At the DFT (PBEsol) level, ScGa₂AlO₆ (R3, no. 146) (biaxial ε_∥ = -2%, (0001) plane) shows a volume of 10 Å³/atom.

At the EAM (force field) level, Co (I4/mmm, no. 139) (remark: doubtful: it relaxed to a cell whose proportions differ from the given one's by over 8%) shows a volume of 11 Å³/atom. As measured, Co (Fm-3m) has a volume of 11.13 Å³/atom (diffraction).

According to DFT (PBE), Li₄CaCdGe₂ (R3̄m, no. 166) (biaxial ε_∥ = -2%, (0001) plane) has a volume of 18 Å³/atom.

According to PBE+D3(BJ), SO₂ (Pmc2₁, no. 26) (remark: doubtful) has a volume of 14 Å³/atom. In the lab, SO2 (Aea2) shows a volume of 18.45 Å³/atom (143 K, diffraction).

At the DFT (PBE) level, lead-tin yellow type I (Pb₂SnO₄) (P4₂/mbc, no. 135) (pressurized to 6 GPa) shows a volume of 17 Å³/atom.

At the SevenNet-0+D3(BJ) (machine-learned potential) level, TiSi3O8 (P3) shows a volume of 17 Å³/atom.

According to SevenNet-l3i5 (machine-learned potential), NbSF2 (P4/mmm) (-1.5% biaxial strain in the (001) plane) has a volume of 20 Å³/atom.

At the MACE-MPA-0 (machine-learned potential) level, TiNiSi₄ (Amm2, no. 38) shows a volume of 13 Å³/atom.

According to LDA+U, ordered PbZr₀.₅Ti₀.₅O₃ (P4mm, no. 99) (remark: doubtful: it relaxed to a cell whose proportions differ from the given one's by over 8%) has a volume of 13 Å³/atom.

According to DFT (PBE), LaCu₂PS₂ (I4/mmm, no. 139) has a volume of 23 Å³/atom.

At the PBE+U level, EuCo₂Cd₃ (Cmcm, no. 63) shows a volume of 21 Å³/atom.

At the SevenNet-l3i5 (machine-learned potential) level, cubic SnTiO3 (Pm-3m) shows a volume of 12 Å³/atom.

At the CHGNet 0.3.0 (machine-learned potential) level, YZrTe₂ (R3̄m, no. 166) (pressurized to 6 GPa) shows a volume of 25 Å³/atom.

At the rev-vdW-DF2 level, Pb6C5Ge (P3m1) shows a volume of 21 Å³/atom.

According to PET-MAD-S 1.6+D3(BJ) (machine-learned potential), Pb2Cd3S4Se (Imm2) (-0.75% biaxial strain in the (001) plane) has a volume of 29 Å³/atom.

At the DFT (r2SCAN) level, AgAlS₂ (P3m1, no. 156) (+2% uniaxial strain parallel to [11̄00]) shows a volume of 19 Å³/atom. As measured, unstrained AgAlS2 (P3m1) has a volume of 18.14 Å³/atom (diffraction).